TlMo3Se3 (P63/m)
functional: derived from a Pourbaix diagram (r2SCAN, with tabulated energies of ions and oxides)
worst-case Pourbaix instability ΔG$_{pbx}$ normalised per molybdenum atom (pH = 0, E = −0.2 to 0.2 V): 0.83 eV

Chevrel-phase PbMo$_6$Se$_8$
functional: derived from a Pourbaix diagram (r2SCAN, with tabulated energies of ions and oxides)
worst-case Pourbaix instability ΔG$_{pbx}$ normalised per molybdenum atom (pH = 0, E = −0.2 to 0.2 V): 0.65 eV

InMo3Se3 (P63/m)
functional: derived from a Pourbaix diagram (r2SCAN, with tabulated energies of ions and oxides)
worst-case Pourbaix instability ΔG$_{pbx}$ normalised per molybdenum atom (pH = 0, E = −0.2 to 0.2 V): 1.25 eV

rhombohedral Mo$_3$SbS$_3$ (R-3)
functional: derived from a Pourbaix diagram (r2SCAN+rVV10, with tabulated energies of ions and oxides)
worst-case Pourbaix instability ΔG$_{pbx}$ normalised per molybdenum atom (pH = 0, E = −0.2 to 0.2 V): 1.22 eV